First-principles data

When tetragonal Au₅HCl₄ (space group No. 139) is calculated with DFT (LDA) (remark: doubtful: the gap is so narrow that the bands may be crossed or inverted), the calculated minimum direct band gap is 0.138 eV. When MgZnSe2 (space group R3m) is calculated with PET-OMat-S+D3(BJ) (machine-learned potential), the volume is 24.3 Å³/atom. We ran hybrid DFT (HSE06) on tetragonal ScNbO₄ (scandium niobium oxide) (space group No. 115) and found that its calculated bandgap is 3.31 eV. Experimentally, ScNbO4 (monoclinic wolframite-type, P2/c) has a band gap of 4.8 eV (powder, UV-vis diffuse reflectance). When α-Ge₃N₄ (-2.4% equibiaxial strain in (0001)) is calculated with DFT (r2SCAN), the volume is 12.0 Å³/atom. When half-Heusler LiZnP is calculated with DFT (LDA), the frequency of the lowest Γ-point optical mode (negative values denote imaginary frequencies) is 246.5 cm-1. We ran DFT (r2SCAN) on trigonal In₂Ga₂As₃Sb (space group No. 156) and found that its volume is 27.2 Å³/atom. When tetragonal HfNb₂WN₂ (hafnium niobium tungsten nitride) (space group No. 99) is calculated with PW91, the volume is 13.5 Å³/atom. When cubic Cs₂LiInBr₆ (cesium lithium indium bromide) (space group No. 225) (at p = 1.5 GPa) is calculated with DFT (PBEsol), the calculated minimum direct band gap is 1.680 eV. When tetragonal ordered In₀.₅Al₀.₅N (space group No. 122) is calculated with PET-OMat-S (machine-learned potential), the volume is 13.1 Å³/atom. We ran DFT (LDA) on Rb2Ca2AsSb (space group P4mm) and found that its stiffness matrix element C33 is 37.62 GPa, its stiffness matrix element C44 is 7.04 GPa, its Poisson's ratio from the Hill-averaged bulk and shear moduli is 0.286, its v_L (polycrystal) is 3.288 km s⁻¹, its transverse acoustic velocity v_T in polycrystalline form is 1.802 km s⁻¹ and its Debye temperature derived from elastic moduli is 182.2 K. When SbTaF8 (space group P2/m) is calculated with DFT (LDA), the m_h* (harmonic average over directions) is 1.328 m_e. We ran DFT (PBE) on FeCoPtNi5 (space group P4/mmm) (+2.4% uniaxial strain along [110]) and found that its mean transverse strain ε_trans is -0.703 %. When cubic Rb₂SnBr₆ (-1.5% equibiaxial strain in (110)) is calculated with DFT (PBEsol), the crystallographic density D_x is 4.336 g cm⁻³, the mean nearest-neighbour distance is 2.855 Å, the shortest Rb–neighbor distance in the first coordination shell is 3.701 Å, the maximum distance from Rb to its first-shell neighbors is 3.802 Å and the perpendicular strain ε_⊥ along the (110) normal is 1.182 %. We ran PET-OMat-S (machine-learned potential) on monoclinic Fe₂Co₂BC (space group No. 6) ([100] axis strained uniaxially by +3%) and found that its strain-induced change in total energy is 4.354 meV/atom and its uniaxial normal stress (compression negative) is 4.570 GPa. When fluorite-type CoSi2 (space group Fm-3m) (+0.75% biaxial strain in the (001) plane) is calculated with GFN1-xTB (tight binding), the frequency of the lowest Γ-point optical mode (negative values denote imaginary frequencies) is 296.1 cm-1. We ran DFT (PBEsol) on orthorhombic W-Nb compound W₂Nb₃ (space group No. 69) and found that its E_form is -0.03 eV atom⁻¹.